Computed values

At the HSEsol level, BaV2O5(SeO3) (Pnma) shows a volume of 13.8 Å³/atom. In experiments on it, the volume is 14.02 Å³/atom (296 K, diffraction).
At the PBE+D3 level, CsCeCdSe3 (Cmcm) shows a volume of 32.6 Å³/atom. Measurements on it find a volume of 32.91 Å³/atom (153 K, diffraction).
At the vdW-DF3-opt2 level, rhombohedral CrBr3 shows a volume of 26.0 Å³/atom. When it is measured, the volume is 25.74 Å³/atom (diffraction).
According to PBE0, B1 YbTe has a volume of 32.8 Å³/atom. When YbTe (Fm-3m) is measured, the volume is 32.25 Å³/atom (diffraction).
According to r²SCAN+D4, tetragonal SrC2 has a volume of 18.9 Å³/atom. Experiment gives it a volume of 19.09 Å³/atom (diffraction).
At the SCAN level, Cs2AgSbCl6 double perovskite shows a volume of 30.4 Å³/atom. Experimentally, it has a volume of 30.32 Å³/atom (213 K, diffraction).
At the hybrid DFT (HSE06) level, Rb3Ti3O(PO4)3(P2O7) (Pca2_1) shows a volume of 13.9 Å³/atom.
At the hybrid DFT (HSE06) level, 2H-SnS2 (P-3m1) shows a volume of 27.1 Å³/atom.
According to BEEF-vdW, CoSn-type RhPb has a volume of 22.2 Å³/atom. In experiments on it, the volume is 20.61 Å³/atom (diffraction).
At the PBE0 level, Ca5(BO3)3F (Cm) shows a volume of 12.7 Å³/atom. Measurements on Ca5(BO3)3F (Cm) find a volume of 12.59 Å³/atom (diffraction).
According to rVV10, MgCu2 (Fd-3m) has a volume of 14.7 Å³/atom. As measured, it has a volume of 14.42 Å³/atom (diffraction).
According to revTPSS, AlOCl (Pmmn) (remark: it relaxed far from the starting structure) has a volume of 18.2 Å³/atom. When it is measured, the volume is 16.71 Å³/atom (diffraction).
At the optB88-vdW level, L12 TaRh3 (Pm-3m) shows a volume of 14.7 Å³/atom. Experiment gives it a volume of 14.38 Å³/atom (diffraction).
According to rVV10, La3Te4 (I-43d) has a volume of 33.5 Å³/atom. Experimentally, it has a volume of 31.79 Å³/atom (diffraction).
According to revPBE, Cs2AgInCl6 double perovskite (Fm-3m) has a volume of 32.5 Å³/atom. Experimentally, it has a volume of 28.68 Å³/atom (213 K, diffraction).
According to optB88-vdW, Pb4(BO3)2(SO4) (P2_1/c) has a volume of 14.8 Å³/atom. In the lab, it shows a volume of 14.55 Å³/atom (294 K, diffraction).
At the MS2 level, K2Ce(PO4)2 (I4_1/amd) shows a volume of 16.0 Å³/atom. In the lab, it shows a volume of 15.86 Å³/atom (diffraction).
At the revTPSS level, Ni2Mo3O8 (P63mc) shows a volume of 10.9 Å³/atom.
According to DFT (r2SCAN), K2CuIn3Se6 (C2/c) has a volume of 29.5 Å³/atom. Experimentally, K2CuIn3Se6 (C2/c) has a volume of 28.88 Å³/atom (293 K, diffraction).
According to r²SCAN+D3, L21 Ru2MnSi has a volume of 12.6 Å³/atom.
According to LAK, BaMn2P2 (I4/mmm) has a volume of 22.5 Å³/atom. When BaMn2P2 (I4/mmm) is measured, the volume is 21.29 Å³/atom (diffraction).
According to DFT (r2SCAN), cubic Laves phase ZrV2 has a volume of 17.0 Å³/atom. Measurements on it find a volume of 17.01 Å³/atom (diffraction).
According to optB86b-vdW, EuCdGeSe4 (Ama2) has a volume of 26.7 Å³/atom.
At the hybrid DFT (HSE06) level, CdSb-type ZnAs shows a volume of 19.6 Å³/atom. Experimentally, ZnAs (Pbca) has a volume of 19.46 Å³/atom (100 K, diffraction).
According to vdW-DF2, CsYHgSe3 (Cmcm) has a volume of 34.7 Å³/atom. Experimentally, it has a volume of 30.65 Å³/atom (153 K, diffraction).
At the HSE06+D3 level, rhombohedral KIO3 (R3m) shows a volume of 17.0 Å³/atom. When KIO3 (P1) is measured, the volume is 17.78 Å³/atom (diffraction).
At the DFT (r2SCAN) level, CoS2 (Pa-3) shows a volume of 14.1 Å³/atom. In the lab, CoS2 (Pa-3) shows a volume of 14.16 Å³/atom (295 K, diffraction).
At the B3LYP level, half-Heusler TiPtSn (F-43m) shows a volume of 20.3 Å³/atom. In the lab, it shows a volume of 19.48 Å³/atom (diffraction).
According to optB86b-vdW, yttrium gallium garnet (Y3Ga5O12) has a volume of 11.7 Å³/atom. Experimentally, Y3Ga5O12 (Ia-3d) has a volume of 11.55 Å³/atom (diffraction).
According to rVV10, cubic NiS2 has a volume of 15.5 Å³/atom. Experiment gives it a volume of 15.33 Å³/atom (diffraction).
According to hybrid DFT (HSE06), NaYTe4O10 (P4_2/nbc) has a volume of 16.8 Å³/atom. In experiments on it, the volume is 16.82 Å³/atom (298 K, diffraction).
According to optB86b-vdW, fcc YH2 has a volume of 11.7 Å³/atom. Measurements on it find a volume of 12.02 Å³/atom (diffraction).